DFT results

Crystal	Symmetry	System	Functional	Remark	Result	experiment
triclinic Ge₁₅C	P1, No. 1	neutral F interstitial defect (Fᵢ), 32-atom cell	DFT-LDA	-	density of electronic states g(E) within roughly 0.4 eV on either side of the Fermi level 0.146 states/eV per atom	-
TiW2NbO8	Imm2	-	MACE-MPA-0 (machine-learned potential)	doubtful: it relaxed to a cell whose proportions differ from the given one's by over 8%	cell volume per atom 12 Å^3/atom	-
tetragonal NiMgSi	P4/nmm, No. 129	(100) facet, 3.8 Å film	r²SCAN	-	avg. NN distance r_NN 2.323 Å; z_max − z_min of the slab's atomic positions 2.226 Å; minimum atomic pair distance r_min 2.231 Å	-
orthorhombic CuPt₂Co₂	Imm2, No. 44	(010) facet, 5.4 Å film	HSE	doubtful: it includes the strain energy of another functional's geometry	surface energy 1.7 J m⁻²	-
CaNb2O6	C2/m	-	r²SCAN+D3(BJ)-ATM	-	cell volume per atom 14 Å^3/atom	CaNb2O6 (Pbcn): volume 12.41 Å³/atom (diffraction)
trigonal Ta₂CN	P3m1, No. 156	(112̄0) facet, 4.8 Å film	r²SCAN	-	surface energy 1.6 J m⁻²	-
tetragonal AlGa₄La₅	P4/mmm, No. 123	-	r²SCAN+SOC	doubtful: it includes the strain energy of another functional's geometry	E_f -0.6 eV atom⁻¹	-
La6NbO12	R-3	-	HSE	-	density of electronic states g(E) within roughly 0.4 eV on either side of the Fermi level 0.714 states/eV per atom	-
NiC4N2H8O4	C2/m	sheet, 1 layer	HSE	-	electron affinity (EA) 2.3 eV	-
tetragonal La₄PSe₃	I4/mmm, No. 139	-	r²SCAN	-	cell volume per atom 28 Å^3/atom	-
Hf3TiP4	P3m1	(11-20) surface, 5.4 Å film	r²SCAN+SOC	-	work function φ 4.1 eV	-
tetragonal Al₂RhTa	P4/mmm, No. 123	(110) facet, 4.1 Å film	HSEsol	doubtful: it includes the strain energy of another functional's geometry	surface energy 2.2 J m⁻²	-